Calculations on hexagonal Au₂InAl₂ (P6₃/mmc, hexagonal) with r²SCAN yield a real permittivity ε′ at 633 nm of -4.6 and an imaginary relative permittivity (2nk) at 633 nm of 14.
With r²SCAN, we obtain for orthorhombic Rb₂Au₃Tl (Pmma, orthorhombic) an atomic volume of 29.7 Å³ per atom. Experimentally, Rb2Au3Tl (Pmma) has a volume of 28.76 Å³/atom (293 K, diffraction).